Calculated properties

Experiment gives unstrained BAs (F-43m) a volume of 13.63 Å³/atom (diffraction). Within PET-OMat-S (machine-learned potential), wurtzite BAs in P63mc, No. 186 (+0.5% biaxial strain in the (10-10) plane) is found to have a mean atomic volume of 14.1 Å³ per atom.
SrInGaSnO6 in R3 was studied in r2SCAN+D3(BJ)-ATM (remark: without LO-TO splitting), where its highest-frequency Γ mode without LO–TO splitting equals 672 1/cm.
In2PbI4 (indium lead iodide) in C2/m, No. 12 was studied in DFT-PBEsol, where its mass density equals 5.088 g/cc, its average distance from each atom to its closest neighbor equals 3.229 angstrom, its lattice parameter a equals 17.58 angstrom, its cell length b equals 4.545 angstrom, its angle between the a and c axes of the conventional cell equals 118.8 degrees and its average nearest-neighbor distance at the 6-coordinate Pb site equals 3.210 angstrom.
the Nb-Ag compound Nb5Ag in Cmmm, No. 65 (+3% uniaxial strain along [100]) was studied in DFT-PBEsol, where its DOS near E_F (about ±0.2 eV) equals 0.947 states/eV per atom, its E(ε) − E(0) equals 7.800 meV per atom and its tension-positive uniaxial stress equals 4.562 GPa.
HfNbSi2C4 in P3m1, No. 156 (-2.25% biaxial strain in the (0001) plane) was studied in DFT (r2SCAN), where its DOS near E_F (about ±0.2 eV) equals 0.376 states/eV per atom, its E(ε) − E(0) equals 15.17 meV per atom and its average in-plane normal stress (+ tensile, − compressive) equals -8.822 GPa.
Within PET-OMAD-S+D3(BJ) (machine-learned potential), Ba2LaBiO6 (barium lanthanum bismuth oxide) in C2/m, No. 12 (-1.5% uniaxial strain along [010]) (remark: without LO-TO splitting) is found to have a highest-frequency Γ mode without LO–TO splitting of 623 1/cm.
RbAgAsCl6 in C2, No. 5 was studied in DFT (LDA) (remark: doubtful: it includes the strain energy of another functional's geometry), where its E_form equals -0.99 eV/atom.
ThSeF2 in Pmmn (on the lattice of ThSF2) was studied in hybrid DFT (HSE06), where its frequency of the lowest Γ-point optical mode (negative values denote imaginary frequencies) equals 80.10 1/cm.
As measured, AlN (F-43m) has a highest zone-centre phonon of 646 cm⁻¹ (film, infrared spectroscopic ellipsometry). Within DFT-PBEsol, wurtzite AlN in P63mc (+1.5% shear strain between [0001] and [1-100]) (remark: without LO-TO splitting) is found to have a highest-frequency Γ mode without LO–TO splitting of 715 1/cm.
Ga6Se5S in Cm, No. 8 was studied in r2SCAN+D3(BJ), where its E_form equals -0.70 eV/atom.
CdZn5SSe5 in Cm, No. 8 was studied in Stillinger-Weber (force field), where its frequency of the lowest Γ-point optical mode (negative values denote imaginary frequencies) equals 72.91 1/cm.
MgH4O2I2 in C2/m, No. 12 was studied in DFT (r2SCAN), where its static dielectric constant equals 5.7.